| Formula | Symmetry | Case | Theory | Remark | Result | experimental value |
|---|---|---|---|---|---|---|
| InGaSb2 | No. 156 | - | DFT-PBE | - | volume 33 Å³/atom | - |
| GeO2 | No. 9 | under biaxial strain of +1.5% in the (001) plane | DFT-PBE | - | m_e* 0.50 mₑ | - |
| V3Mn3Sn2 | No. 38 | under biaxial strain of -0.8% in the (001) plane | DFT (LDA) | doubtful | net spin moment 0.4 μ_B/atom | - |
| monoclinic WO3 | P21/c | - | DFT-PBE | - | lattice parameter along the a axis 7.737 Å; cell parameter along the b axis 7.549 Å; unit-cell edge length c 7.865 Å; ρ_calc 6.705 g/cm3; nearest-neighbor distance averaged over all atoms 1.818 Å; conventional unit cell angle β 90.00 deg | a = 7.297, b = 7.528, c = 7.68 Å (monoclinic, powder, P21/n setting, XRD Rietveld refinement, on the paper's own axes), density = 7.16 g/cm³ (specific gravity) |
| InGa3AlN5 | Cm | +3% uniaxial strain along [100] | GFN1-xTB (tight binding) | - | volume 14 Å³/atom | - |
| PbGeO2 | No. 129 | - | MACE-MPA-0 (machine-learned potential) | doubtful: it includes the strain energy of another functional's geometry | ΔE_f -1.1 eV/atom | - |
| Mg4CdZnO6 | No. 10 | at a pressure of 12 GPa | DFT-PBEsol | - | lowest q = 0 optical phonon frequency ν_opt (minus sign if imaginary) 128.0 cm⁻¹; orientationally averaged electronic relative permittivity ε_r,∞ 3.804; long-wavelength index of refraction (isotropic average) 1.950 | - |
| HfTa2Nb2N5 | No. 107 | under biaxial strain of -0.8% in the (001) plane | DFT-PBEsol | - | volume 11 Å³/atom | - |
| HgZn3S2Te2 | P3m1 | - | PET-MAD-S 1.6 (machine-learned potential) | - | K_0 54 GPa | - |
| MgHgIn4S8 | No. 216 | under biaxial strain of +4.5% in the (110) plane | MACE-MPA-0 (machine-learned potential) | - | volume 25 Å³/atom | - |
| Pd2CuSn | No. 187 | - | DFT-PBE | - | ΔE_f -0.1 eV/atom | - |
| Li2PBiO6 | No. 146 | - | AM05 | - | ΔE_f -1.6 eV/atom | - |
| TcO2 | No. 136 | - | DFT-PBEsol | - | N(E) within ~0.2 eV of E_F 0.628 states/eV per atom; ΔE relative to P21/c 46.87 meV per atom | - |
| Li2RhGa | No. 216 | - | DFT-PBEsol | - | N(E) within ~0.2 eV of E_F 0.326 states/eV per atom; Fermi velocity averaged over the Fermi surface 7.843 10⁵ m/s; Drude plasma energy ħω_p averaged over directions 6.548 eV; ⟨ρλ⟩ (orientational average) 9.488 10⁻¹⁶ Ω m² | - |
| KNaGeF6 | No. 216 | under biaxial strain of -0.5% in the (001) plane | DFT-PBEsol | without LO-TO splitting | highest Γ-point phonon frequency 598 cm⁻¹ | - |
| Cu3AsS4 | No. 215 | - | DFT-HSE06 | doubtful: the step to a band edge, which was taken from another method's bands, may not hold here | calculated VBM–CBM gap 1.3 eV | Cu3AsS4 (Pmn21): band gap = 1.24 eV |
| NaYNi2F8 | No. 97 | - | PBE+U | - | volume 13 Å³/atom | - |
| CsNiBO3 | No. 19 | - | DFT-r2SCAN | - | highest spin magnetic moment among all atomic sites 1.640 Bohr magnetons | - |
| CeLaSb2Te2 | No. 99 | ε_[100] = -1%, uniaxial | PET-OMat-S (machine-learned potential) | - | volume 30 Å³/atom | - |
| In2GaAl3N6 | No. 8 | - | DFT-PBE | doubtful | hole effective mass (harmonic mean over directions) 1.176 mₑ | - |
| CoNiGeSi | P21/m | -4.5% biaxial strain in the (001) plane | DFT (LDA) | doubtful: the average over energy may be far from the value at the Fermi level itself, and can even change the other way | N(E) within ~0.2 eV of E_F 0.393 states/eV per atom | - |
| Ag2S | Cmcm | - | DFT-PBEsol | - | calculated VBM–CBM gap 1.0 eV | Ag2S (P21/c): band gap = 1.1 eV |
| MgSiP2 | No. 33 | - | DFT-PBEsol | without LO-TO splitting | highest Γ-point phonon frequency 493 cm⁻¹ | - |
| CsCaI2Br | No. 47 | under biaxial strain of -2% in the (001) plane | DFT (LDA) | - | E_strain 5.293 meV per atom; average in-plane stress (σ_xx + σ_yy)/2 (tensile > 0) -1.166 GPa | - |
| BaSrTi2O6 | Fm-3m | - | optB88-vdW | - | ΔE_f -3.6 eV/atom | - |
| WS3 | No. 129 | - | SevenNet-l3i5 (machine-learned potential) | doubtful: it includes the strain energy of another functional's geometry | ΔE_f 0.0 eV/atom | - |
| RuIn3 | No. 136 | ε_[001] = +1.5%, uniaxial | DFT-PBEsol | doubtful: the gap is so narrow that the bands may be inverted | hole effective mass (harmonic mean over directions) 0.318 mₑ | - |
| CaZnF2I2 | R-3m | - | HSE06@PBE | - | calculated minimum direct band gap 4.793 eV | - |
| TiCu | No. 194 | - | rVV10 | - | elastic stiffness c33 154.5 GPa; elastic stiffness c44 33.95 GPa; highest spin magnetic moment among all atomic sites 0.432 Bohr magnetons | - |
| stannite-type CuZn2InSe4 | - | at a pressure of 2 GPa | DFT-PBE | - | lowest q = 0 optical phonon frequency ν_opt (minus sign if imaginary) 59.32 cm⁻¹ | - |
| ZrTi5N6 | No. 12 | uniaxial ε_[010] = +2.4%, ε_⊥ = 0 | GFN1-xTB (tight binding) | - | E_strain 7.440 meV per atom; axial stress under uniaxial loading (tensile positive) 8.390 GPa | - |
| Si | No. 166 | at a pressure of 10 GPa | DFT (LDA) | doubtful: it includes the strain energy of another functional's geometry | H − H(Pm-3m) 10.00 meV per atom | - |